Calculated properties

HfWO4 (space group Cmmm), (010)-oriented surface, 6.9 Å film
functional: r2SCAN meta-GGA
E_vac − EF: 3.22 eV

AuTl2 (space group I4/mcm), (101) surface, 8.9 Å film
functional: DFT (PBE)
E_vac − EF: 3.56 eV

Nb3Al8 (space group C2/m), (110) surface, 3.5 Å film
functional: DFT (PBE)
E_vac − EF: 4.21 eV

rock-salt TiN (space group Fm-3m), (110) surface, 8.9 Å film
functional: DFT (PBEsol)
E_vac − EF: 3.14 eV
expt.: TiN (Fm-3m): work function = 3.75 eV

orthorhombic nickel germanide (space group Pnma), (100)-oriented surface, 10.8 Å film
functional: DFT-LDA
E_vac − EF: 4.90 eV

Ta2NbC3 (space group Immm), (010) surface, 4.5 Å film
functional: r2SCAN meta-GGA
E_vac − EF: 3.19 eV

γ-TiCu, (100)-oriented surface, 9.4 Å film
functional: DFT (PBE)
E_vac − EF: 3.61 eV

Ta (space group Im-3m), (111) surface, 10.4 Å film
functional: DFT (PBEsol)
E_vac − EF: 3.95 eV
expt.: work function = 4 eV (bcc, single crystal, (111) face, thermionic emission)

Sb (antimony), slab cut parallel to the (0001) plane, about 15 Å thick
functional: DFT (PBE)
E_vac − EF: 4.27 eV

CuO (cupric oxide), substitutional Bi impurity at the Cu site (Bi_Cu) in a sheet, 5.56% Bi
functional: DFT (PBEsol)
remark: doubtful
E_vac − EF: 4.99 eV

ZrSeTe (space group P3m1), 2D slab, 3 layers
functional: r2SCAN meta-GGA
remark: doubtful
E_vac − EF: 5.00 eV

SnSi2 (space group I41/amd), (110)-oriented surface, 8.7 Å film
functional: DFT (PBE)
E_vac − EF: 4.62 eV

RuPtGeSi (space group P21), (001)-oriented surface, 9.9 Å film
functional: r2SCAN meta-GGA
E_vac − EF: 4.48 eV

TiTaC2 (space group P4/mmm), (110) surface, 13.3 Å film
functional: r2SCAN meta-GGA
E_vac − EF: 3.75 eV

orthorhombic TiNiSi (space group Pnma), (100) surface, 12.2 Å film
functional: DFT (PBEsol)
E_vac − EF: 4.75 eV

TiTe2 (titanium ditelluride) (space group Fd-3m), (001)-oriented surface, 5.4 Å film
functional: DFT (PBEsol)
E_vac − EF: 4.90 eV
expt.: TiTe2 (1T-CdI2 type, P-3m1): work function = 5.5 eV ((001) face, very-low-energy electron diffraction)

MnCoGe2 (space group C2/m), (100)-oriented surface, 5.5 Å film
functional: vdW-DF-cx
E_vac − EF: 4.35 eV

δ′-dititanium nitride, (001)-oriented surface, 4.4 Å film
functional: DFT (PBE)
E_vac − EF: 3.31 eV

L12 scandium trialuminide (space group Pm-3m), (111)-oriented surface, 7.1 Å film
functional: DFT (PBE)
E_vac − EF: 4.50 eV

2H-TaS2 (space group P63/mmc), sheet, 2 layers
functional: DFT (PBE)
E_vac − EF: 5.97 eV
expt.: TaS2 (P63/mmc): work function = 5.6 eV

NbHfSe2Te2 (space group P2/m), sheet, 2 layers
functional: DFT-LDA
E_vac − EF: 4.98 eV

rock-salt HfC (space group Fm-3m), (001) surface, 13.9 Å film
functional: DFT (PBEsol)
E_vac − EF: 4.14 eV
expt.: HfC (Fm-3m): work function = 3.3 eV (approximate value)

Ni2HgSi, slab cut parallel to the (110) plane, about 8 Å thick (on the ordered crystal's own axes), with Mg for the outermost Hg
functional: DFT (PBE)
E_vac − EF: 4.15 eV

Pd (palladium), slab cut parallel to the (001) plane, about 10 Å thick, with Co for the outermost Pd
functional: DFT (PBEsol)
E_vac − EF: 4.57 eV